First-principles data

At the rVV10 level, trigonal ordered HfSe<sub>1.5</sub>S<sub>0.5</sub> [P-3m1] shows an orientation-averaged phonon thermal conductivity at 300 K of 5.497 W/m-K, a lattice thermal conductivity perpendicular to the c axis at 300 K of 7.210 W/m-K, a κ<sub>L</sub>,c(300 K) of 2.072 W/m-K and a mean κ<sub>lat</sub> of the monoisotopic crystal at T = 300 K of 5.527 W/m-K.
According to r²SCAN, tetragonal ordered Mg<sub>0.5</sub>Hg<sub>0.5</sub>Te [P-4m2] (remark: doubtful: two programs disagree under PBEsol) has an orientation-averaged phonon thermal conductivity at 300 K of 1.579 W/m-K and a mean κ<sub>lat</sub> of the monoisotopic crystal at T = 300 K of 1.595 W/m-K.
According to r²SCAN, orthorhombic AgTlSSe [I2<sub>1</sub>2<sub>1</sub>2<sub>1</sub>] (remark: doubtful) has an orientation-averaged phonon thermal conductivity at 300 K of 0.970 W/m-K and a mean κ<sub>lat</sub> of the monoisotopic crystal at T = 300 K of 0.972 W/m-K.
At the PET-OMAD-S (machine-learned potential) level, tetragonal B<sub>4</sub>CO<sub>4</sub> [I-4] (at a pressure of 2.5 GPa) shows an orientation-averaged phonon thermal conductivity at 300 K of 143.6 W/m-K, a lattice thermal conductivity perpendicular to the c axis at 300 K of 149.6 W/m-K, a κ<sub>L</sub>,c(300 K) of 131.7 W/m-K and a mean κ<sub>lat</sub> of the monoisotopic crystal at T = 300 K of 153.0 W/m-K.
At the PBEsol level, AlGa7N8 [P3m1] shows an orientation-averaged phonon thermal conductivity at 300 K of 128.5 W/m-K, a lattice thermal conductivity perpendicular to the c axis at 300 K of 127.2 W/m-K, a κ<sub>L</sub>,c(300 K) of 131.1 W/m-K and a mean κ<sub>lat</sub> of the monoisotopic crystal at T = 300 K of 138.7 W/m-K.
According to r²SCAN, trigonal ScGaCu<sub>2</sub>O<sub>4</sub> [P-3m1] ((1,1) superlattice) (remark: doubtful: two programs disagree under PBEsol) has an orientation-averaged phonon thermal conductivity at 300 K of 17.26 W/m-K, a κ<sub>L</sub>,c(300 K) of 22.69 W/m-K and a mean κ<sub>lat</sub> of the monoisotopic crystal at T = 300 K of 17.57 W/m-K.
At the r²SCAN level, tetragonal AgIn<sub>2</sub>SbS<sub>2</sub> [I-4m2] shows an orientation-averaged phonon thermal conductivity at 300 K of 1.460 W/m-K, a lattice thermal conductivity perpendicular to the c axis at 300 K of 1.827 W/m-K and a mean κ<sub>lat</sub> of the monoisotopic crystal at T = 300 K of 1.463 W/m-K.
According to PET-OMat-S (machine-learned potential), ferroelectric lithium niobate (at a pressure of 6 GPa) has an orientation-averaged phonon thermal conductivity at 300 K of 5.469 W/m-K, a lattice thermal conductivity perpendicular to the c axis at 300 K of 4.896 W/m-K, a κ<sub>L</sub>,c(300 K) of 6.615 W/m-K and a mean κ<sub>lat</sub> of the monoisotopic crystal at T = 300 K of 5.481 W/m-K. In experiments on LiNbO3 (R3c) at ambient pressure, the thermal conductivity is 4.18 W/(m K), the thermal conductivity is 4.5 W/(m K) (single crystal, in the basal plane, 300 K) and the thermal conductivity is 4.4 W/(m K) (single crystal, along c, 300 K).
According to PBEsol, zinc-blende Si<sub>0.5</sub>Ge<sub>0.5</sub> has an orientation-averaged phonon thermal conductivity at 300 K of 113.7 W/m-K and a mean κ<sub>lat</sub> of the monoisotopic crystal at T = 300 K of 157.2 W/m-K.
According to PET-OMat-S (machine-learned potential), zinc-blende magnesium selenide [F-43m] has an orientation-averaged phonon thermal conductivity at 300 K of 20.67 W/m-K and a mean κ<sub>lat</sub> of the monoisotopic crystal at T = 300 K of 22.19 W/m-K.
At the r²SCAN level, tetragonal NaBaBi [P4/nmm] shows an orientation-averaged phonon thermal conductivity at 300 K of 2.440 W/m-K, a lattice thermal conductivity perpendicular to the c axis at 300 K of 2.600 W/m-K, a κ<sub>L</sub>,c(300 K) of 2.121 W/m-K and a mean κ<sub>lat</sub> of the monoisotopic crystal at T = 300 K of 2.445 W/m-K.
According to PET-OMat-S (machine-learned potential), tetragonal B<sub>2</sub>AsP [P-4m2] has an orientation-averaged phonon thermal conductivity at 300 K of 340.7 W/m-K, a lattice thermal conductivity perpendicular to the c axis at 300 K of 371.1 W/m-K, a κ<sub>L</sub>,c(300 K) of 280.0 W/m-K and a mean κ<sub>lat</sub> of the monoisotopic crystal at T = 300 K of 362.0 W/m-K.
At the PET-OMat-S (machine-learned potential) level, tetragonal TiSiC<sub>2</sub> [P-4m2] (at a pressure of 5 GPa) shows an orientation-averaged phonon thermal conductivity at 300 K of 63.94 W/m-K, a lattice thermal conductivity perpendicular to the c axis at 300 K of 78.94 W/m-K, a κ<sub>L</sub>,c(300 K) of 33.95 W/m-K and a mean κ<sub>lat</sub> of the monoisotopic crystal at T = 300 K of 68.15 W/m-K.
According to r²SCAN, tetragonal AgPN<sub>2</sub> [I-42d] (remark: doubtful: two programs disagree under PBEsol) has an orientation-averaged phonon thermal conductivity at 300 K of 16.23 W/m-K, a lattice thermal conductivity perpendicular to the c axis at 300 K of 15.68 W/m-K, a κ<sub>L</sub>,c(300 K) of 17.32 W/m-K and a mean κ<sub>lat</sub> of the monoisotopic crystal at T = 300 K of 16.30 W/m-K.
At the PET-OMAD-S (machine-learned potential) level, rhombohedral Ga<sub>3</sub>NO<sub>3</sub> [R-3m] shows an orientation-averaged phonon thermal conductivity at 300 K of 14.32 W/m-K, a lattice thermal conductivity perpendicular to the c axis at 300 K of 12.83 W/m-K, a κ<sub>L</sub>,c(300 K) of 17.31 W/m-K and a mean κ<sub>lat</sub> of the monoisotopic crystal at T = 300 K of 14.53 W/m-K.
According to PET-MAD-S 1.6 (machine-learned potential), orthorhombic gallium tantalate [Cmmm] (uniaxial strain ε = +1% along [100]) has an orientation-averaged phonon thermal conductivity at 300 K of 14.14 W/m-K and a mean κ<sub>lat</sub> of the monoisotopic crystal at T = 300 K of 14.18 W/m-K.
According to PBEsol, cubic ordered HgSe<sub>0.25</sub>S<sub>0.75</sub> [P-43m] has an orientation-averaged phonon thermal conductivity at 300 K of 1.070 W/m-K and a mean κ<sub>lat</sub> of the monoisotopic crystal at T = 300 K of 1.073 W/m-K.
According to PBEsol, zinc-blende ZnTe has an orientation-averaged phonon thermal conductivity at 300 K of 22.08 W/m-K and a mean κ<sub>lat</sub> of the monoisotopic crystal at T = 300 K of 23.30 W/m-K. In the lab, it shows a thermal conductivity of 18 W/(m K) (300 K).
According to r²SCAN, tetragonal BeZnS<sub>2</sub> [P-4m2] has an orientation-averaged phonon thermal conductivity at 300 K of 28.39 W/m-K, a lattice thermal conductivity perpendicular to the c axis at 300 K of 31.75 W/m-K, a κ<sub>L</sub>,c(300 K) of 21.67 W/m-K and a mean κ<sub>lat</sub> of the monoisotopic crystal at T = 300 K of 31.13 W/m-K.
At the r²SCAN level, orthorhombic ordered Mg<sub>0.75</sub>Zn<sub>0.25</sub>O [Cmmm] (ε<sub>biax</sub> = +1% in the (001) plane) shows an orientation-averaged phonon thermal conductivity at 300 K of 17.80 W/m-K and a mean κ<sub>lat</sub> of the monoisotopic crystal at T = 300 K of 18.46 W/m-K.
According to PET-MAD-S 1.6 (machine-learned potential), rhombohedral CsLaS<sub>2</sub> [R3m] has an orientation-averaged phonon thermal conductivity at 300 K of 2.695 W/m-K, a lattice thermal conductivity perpendicular to the c axis at 300 K of 3.250 W/m-K, a κ<sub>L</sub>,c(300 K) of 1.585 W/m-K and a mean κ<sub>lat</sub> of the monoisotopic crystal at T = 300 K of 2.699 W/m-K.
According to PET-OMat-S (machine-learned potential), rhombohedral Mg<sub>5</sub>ZnO<sub>6</sub> [R32] (ε<sub>biax</sub> = +0.5% in the (0001) plane) has an orientation-averaged phonon thermal conductivity at 300 K of 20.70 W/m-K, a lattice thermal conductivity perpendicular to the c axis at 300 K of 15.02 W/m-K, a κ<sub>L</sub>,c(300 K) of 32.07 W/m-K and a mean κ<sub>lat</sub> of the monoisotopic crystal at T = 300 K of 21.29 W/m-K.
At the r²SCAN level, hexagonal LiO [P63/mmc] (-1.5% uniaxial strain along [11-20]) (remark: doubtful) shows an orientation-averaged phonon thermal conductivity at 300 K of 7.951 W/m-K, a κ<sub>L</sub>,c(300 K) of 6.518 W/m-K and a mean κ<sub>lat</sub> of the monoisotopic crystal at T = 300 K of 8.045 W/m-K.
At the PET-OMAD-S (machine-learned potential) level, monoclinic gallium oxide (ε<sub>biax</sub> = +1.5% in the (010) plane) shows an orientation-averaged phonon thermal conductivity at 300 K of 14.05 W/m-K and a mean κ<sub>lat</sub> of the monoisotopic crystal at T = 300 K of 14.18 W/m-K. Experiment gives unstrained Ga2O3 (β, C2/m) a thermal conductivity of 21 W/(m K).